According to r²SCAN, Al2SbP (I-42d, no. 122) has an ε_∞ of 9.06, a frequency of the lowest Γ-point optical mode of 91 cm-1, a maximum zone-center phonon frequency with LO-TO splitting of 448 cm-1, a lowest polar phonon frequency of 299 cm-1 and a birefringence in the static limit of 0.0174.

At the r2SCAN, for the best-conducting or the mean polarisation level, Heusler Fe2CrAl (remark: above a zero of ε1 at 1.37 eV that is too damped to count) shows a ħω_p of the lowest plasmon (most conductive polarisation or polarisation average) of 18.20 eV.

At the PBEsol, for the best-conducting or the mean polarisation level, tetragonal diplatinum silicide (wavelength: 633, thickness: 10) (remark: above a zero of ε1 at 3.43 eV that is too damped to count) shows a ħω_p of the lowest plasmon (most conductive polarisation or polarisation average) of 21.50 eV.

According to r²SCAN, Cd5OS4 (I-4m2) has a lattice contribution to the thermal conductivity at 300 K, maximized over direction (Boltzmann equation, r2SCAN functional) of 6.67 W/mK.

At the r²SCAN level, Dy3Co2Ga9 (Immm, no. 71) (remark: 4f moments left out) shows a maximum local magnetic moment of 1.17 μB, a magnetisation μ_0M of 0.00 T, an absolute DOS spin polarization at E_F of 0.00 % and an energetic preference for ferromagnetism over the lowest-lying alternative ordering of -38 meV per magnetic atom.

According to r²SCAN, the (01-11) surface plane of Co2Al2Si (P-3m1, no. 164) (no spin) has a work function Φ of 4.6 eV.

At the HSE06 level, ScAlO3 perovskite (Pnma) shows a computed minimum direct band gap of 6.77 eV, a D_calc of 4.31 g cm⁻³ and a formation energy ΔE_cp relative to the most competing phases of 26 meV/atom. Experimentally, ScAlO3 (Pnma) has a density of 4.28 g/cm³ (perovskite).

At the r²SCAN level, Na2Ti2As2O (I4/mmm, no. 139) shows a net spin moment of 0.0 Bohr magnetons per atom.

According to r²SCAN, Ti2Al4C5 (R-3m) has a net spin moment of 0.0 Bohr magnetons per atom.

At the HSE06 level, Ga3AlN4 (Pm, no. 6) shows a net spin moment of 0.0 Bohr magnetons per atom.

At the r²SCAN level, the (01-12) surface plane of Al2(CN2)3 (R-3c, no. 167) shows an E_vac − E_VBM of 6.8 eV.

At the HSE06 level, Ba2TeF2 (I4/mmm, no. 139) shows a computed electronic band gap of 3.2 eV.

According to r2SCAN+U, Li5VSi2O8 (P2_1, no. 4) has a volume of 10 Å^3/atom.

According to Boltzmann equation in r2SCAN, with Na's mass set to 133, Na4GeO4 (P-1) (temperature: 300, grain: 20, mass of: Na, mass: 133.0) has a mean phonon thermal conductivity κ_ph for 20 nm grains at 300 K from the Boltzmann transport equation with r2SCAN force constants and an altered mass for one atomic species of 1.04 W/mK.

According to r²SCAN, the (213) surface of AgCu2AsS4 (I-42m) (remark: may be polar) has a surface energy per unit area of 0.4 J/m2.

At the r²SCAN level, LaAlGe2 (P-3m1, no. 164) shows an enthalpy of formation of -0.6 eV per atom.

At the r²SCAN level, ScCo3Ge2 (P6_3/mmc, no. 194) (no spin) shows a volume of 13 Å^3/atom.

At the vdW-DF-cx level, SbSe4I (C2/m, no. 12) shows an enthalpy of formation of 0.1 eV per atom.

According to Boltzmann equation in r2SCAN, with La's mass set to 45, La3Al5O12 (Ia-3d, no. 230) (temperature: 300, grain: 20, mass of: La, mass: 45.0) has a mean phonon thermal conductivity κ_ph for 20 nm grains at 300 K from the Boltzmann transport equation with r2SCAN force constants and an altered mass for one atomic species of 3.61 W/mK.

At the r²SCAN level, defect chalcopyrite zinc gallium telluride shows a largest squared coupling factor of the longitudinal thickness mode of 0.0 %, a largest d_33 over all crystal orientations of 0.9 pC/N, a piezoelectric coefficient e_33 along the direction of its maximum of 0.04 C m⁻², a largest transverse piezoelectric stress coefficient e31,f of a film clamped in plane of 0.04 C m⁻², a maximum longitudinal piezoelectric voltage coefficient of 8.7 mV m/N and a maximum energy harvesting figure of merit e31,f²/ε of 0.0 GPa.

According to r²SCAN, Be2PbSiP4 (I-4) has an enthalpy of formation of -0.3 eV per atom.

According to r²SCAN, the (121) surface plane of Sc2Ge3 (Immm, no. 71) has a surface energy per unit area of 0.9 J/m2.

According to r²SCAN, CaPbTi2O6 (Amm2, no. 38) has an enthalpy of formation of -3.0 eV per atom.

At the DD-r2SCANH with spin-orbit coupling level, BaZn2O3 (Pna2_1, no. 33) shows a DD-r2SCANH minimum direct gap minus fundamental gap of 0.00 eV.

According to r²SCAN, the (130) surface plane of Zr4AlC2 (Cmcm, no. 63) has a surface energy per unit area of 1.8 J/m2.

At the r2SCAN+rVV10 level, Ba4SiP4 (P-43n) shows a lattice thermal conductivity along the a axis at 300 K from the Boltzmann transport equation with r2SCAN of 2.42 W/mK, a lattice thermal conductivity along the b axis at 300 K (BTE, r2SCAN) of 2.42 W/mK, a c-axis κ_lat at 300 K from first-principles Boltzmann transport (r²SCAN) of 2.42 W/mK, a Λ at κ_cum/κ_L = 0.5 (r2SCAN phonon BTE, 300 K) of 97.8 nm, a lattice contribution to the thermal conductivity at 300 K (directional average, single isotope per element, r2SCAN + BTE) of 2.42 W/mK and a 4ph scattering rate Γ_4ph normalised by the total rate for heat-carrying modes at 300 K (BTE with r2SCAN force constants) of 4.6 %.

At the the bands' velocities (r2SCAN, with PBEsol's spin-orbit correction) level, BiCuSe (Pmn21) shows an unscreened free-carrier plasma energy (r2SCAN meta-GGA, any SOC correction included) of 3.33 eV.

At the r²SCAN level, scheelite-type ScVO4 (I41/a) shows a computed electronic band gap of 2.8 eV. When ScVO4 (I41/amd) is measured, the optical gap is 3.49 eV (77 K, lowest band of the luminescence excitation spectrum).

According to HSE06, LaBiO3 (R3c) has a computed minimum direct band gap of 4.48 eV.

At the r²SCAN level, LaBiAl2O6 (Imm2, no. 44) shows a modulus of rigidity (G) of 110 GPa and a Young's modulus E of 271 GPa.

At the r2SCAN, from the optical spectrum level, HfZr5N3 (Cmmm, no. 65) shows a ħω_p (Drude) of 3.89 eV.

According to HSE06, Ba3NiO4 (R-3, no. 148) has a computed electronic band gap of 3.5 eV.